| Compound | Symmetry | Case | experiment | Theory | Result |
|---|---|---|---|---|---|
| ScPtP | P63/mmc | - | - | r2SCAN | net moment 0.00 μB per atom |
| RuP3 | P-1 | - | - | r²SCAN+rVV10 | net moment 0.00 μB per atom |
| HTB-FeF3 | - | - | FeF3 (R-3c): volume = 12.98 Å³/atom (diffraction) | r²SCAN+U | volume 14.9 Å³ per atom |
| FeCoAl2 | I4/mmm | - | - | r2SCAN | bulk modulus 157 GPa |
| Ba3CoO5 | I4/mcm | species: O2, start: crystal | - | r2SCAN | energy to give off O2 4.55 eV per molecule; mass that the first step gives off as O2 2.9 % |
| Bi2Sn2TeCl5 | R-3m | - | - | r²SCAN+rVV10 | energy of formation -0.88 eV per atom |
| LiCoSn | F-43m | - | - | PBE | energy of formation 0.09 eV per atom |
| ordered AgBr0.5Cl0.5 | R-3m | - | - | HSE06 | computed band gap 2.16 eV |